When cubic La2ScGaO6 (space group Fm-3m) is calculated with B3LYP, the calculated electronic band gap is 4.98 eV.
We ran GGA-PBE on rhombohedral BaHgF2Cl2 (space group R-3m) and found that its cell volume per atom is 27.5 Å^3/atom.
When tetragonal BaSrZr2O6 (space group P4/mmm) (-0.8% biaxial strain parallel to (110)) is calculated with HSE06@PBE, the calculated electronic band gap is 5.03 eV.
We ran PBE+U on HgVF4 (space group I41md) and found that its formation energy is -2.37 eV/atom.
We ran RPBE on tetragonal palladium(II) selenide (space group P42/m) and found that its DOS within ~0.4 eV of E_F is 0.242 states/eV per atom.
We ran SCAN on CsCl-type IrAl and found that its cell volume per atom is 13.0 Å^3/atom.
We ran MACE-MPA-0 (machine-learned potential) on hexagonal Cd2In2O5 (space group P63/mmc) and found that its cell volume per atom is 15.3 Å^3/atom.
When tetragonal SrSnO3 (space group I4/mcm) (+1.5% uniaxial strain along [001]) is calculated with GGA-PBEsol, the strain averaged over the two transverse directions is -0.429 %.
When monoclinic PdNiGeSi (space group Pm) is calculated with WC, the cell volume per atom is 14.0 Å^3/atom.
We ran SevenNet-0 (machine-learned potential) on rhombohedral yttrium cobaltite (space group R3c) and found that its G_H is 16.89 GPa, its Hill-averaged Young's modulus is 44.13 GPa, its C11 is 106.2 GPa, its C12 is 73.79 GPa, its C13 is 14.67 GPa and its C33 is 28.37 GPa.
When rhombohedral NiCu3 (space group R-3m) (+1% biaxial strain parallel to (0001)) is calculated with MEAM (force field), the strain-induced change in total energy is 2.116 meV per atom and the mean in-plane stress (negative in compression) is 2.844 GPa.
In experiments on In (I4/mmm), the density is 7.279 g/cm³ (initial density of shock-test sample). We ran GGA-PBE on In (space group I4/mmm) and found that its ρ_calc is 6.929 g/cm3 and its ⟨d_NN⟩ is 3.356 Å.
We ran GGA-PBE on orthorhombic Sm2V2Ni3Ge3 (space group Ibam) and found that its formation energy is -0.30 eV/atom.
We ran GGA-PBE on InHgAsS3 (space group Cc) (-0.75% biaxial strain in the (001) plane) and found that its unit-cell parameter a is 7.003 Å, its lattice parameter b is 11.64 Å, its lattice parameter c is 8.289 Å, its ρ_calc is 5.091 g/cm3, its ⟨d_NN⟩ is 2.427 Å and its min. As–1NN distance is 2.269 Å.
We ran MACE-MPA-0 (machine-learned potential) on orthorhombic TaNbRu5Co (space group Immm) and found that its formation energy is -0.14 eV/atom.
We ran GFN1-xTB (tight binding) on trigonal Ge3C (space group P3m1) and found that its C33 is 208.5 GPa and its C44 is 34.07 GPa.
We ran BLYP on HfMoN2 (space group P-6m2) and found that its DOS within ~0.2 eV of E_F is 0.632 states/eV per atom and its avg. Fermi velocity v_F is 2.752 10⁵ m/s.
We ran GGA-PBEsol on MoPAs (space group Cm) (+2.4% uniaxial strain along [100]) and found that its calculated electronic band gap is 0.00 eV.
We ran PBE+D4 on cubic perovskite CsCdF3 (space group Pm-3m) (+3.6% shear strain between [001] and [110]) and found that its calculated E_g^dir is 4.126 eV.
We ran DFT-LDA on rhombohedral GeSi2N4 (space group R3m) and found that its unit-cell parameter a is 5.551 Å, its lattice parameter c is 13.67 Å, its ρ_calc is 5.048 g/cm3, its ⟨d_NN⟩ is 1.836 Å, its min. N–1NN distance is 1.785 Å and its distance from nitrogen to the furthest atom in its first coordination sphere is 1.959 Å.
When trigonal MnZnO2 (space group P3m1) (-0.8% strain applied along the [1-100] axis) is calculated with GGA-PBEsol (remark: not the ground state), the strain averaged over the two transverse directions is 0.317 %.
We ran r²SCAN on monoclinic Mo4SSeTe6 (space group Pm) (-1.5% strain applied along the [010] axis) and found that its electron effective mass m* is 0.54 m0.
We ran PET-OMAD-S (machine-learned potential) on trigonal HfNb2N3 (space group P-3m1) and found that its formation energy is -1.43 eV/atom.
When hexagonal WSeTe (space group P-6m2) is calculated with PBE+D3(BJ), the cell volume per atom is 21.8 Å^3/atom.
We ran AM05 on hexagonal ZrCo6Ge3Si3 (space group P-6m2) and found that its DOS within ~0.4 eV of E_F is 0.699 states/eV per atom.
Experimentally, InFeO3 (P63/mmc) has a volume of 11.67 Å³/atom (296 K, diffraction). When hexagonal InFeO3 (space group P63/mmc) is calculated with GGA-PBEsol, the cell volume per atom is 11.2 Å^3/atom.
When rhombohedral magnesium germanium nitride (space group R3m) is calculated with r²SCAN, the C33 is 327.1 GPa, the C44 is 48.57 GPa, the ν_VRH is 0.287, the polycrystalline longitudinal sound velocity is 7.512 km s⁻¹, the shear sound speed (polycrystalline) is 4.108 km s⁻¹ and the Debye temperature from elastic constants is 596.7 K.
We ran GGA-PBEsol on rhombohedral CaZnO2 (space group R-3m) (ordered R-3m structure with 38% unlike-atom pairs) and found that its E − E(R-3m order, 25% unlike pairs) is -6.030 meV per atom.
When rhombohedral ordered HgS0.5Te0.5 (space group R3m) is calculated with Stillinger-Weber (force field), the C44 is 16.15 GPa, the ν_VRH is 0.356, the polycrystalline longitudinal sound velocity is 3.004 km s⁻¹, the shear sound speed (polycrystalline) is 1.419 km s⁻¹ and the Debye temperature from elastic constants is 154.7 K.
When cubic hafnium nickel tin (space group F-43m) (using the HfPdSn cell parameters) is calculated with DFT-LDA, the lowest zone-centre optic mode frequency (negative when imaginary) is 141.7 cm^-1.
We ran GGA-PBE on a 2D slab of VReSe2S2 (-1% in-plane uniaxial strain perpendicular to the shortest lattice vector) and found that its lateral strain ε_lat (in-plane) is 0.237 %.
Measurements on ZrO2 (phase not stated) find a formation enthalpy of -1097 kJ/mol (298 K). We ran TPSS on anatase-type zirconia (remark: doubtful: it includes the strain energy of another functional's geometry) and found that its formation energy is -3.48 eV/atom.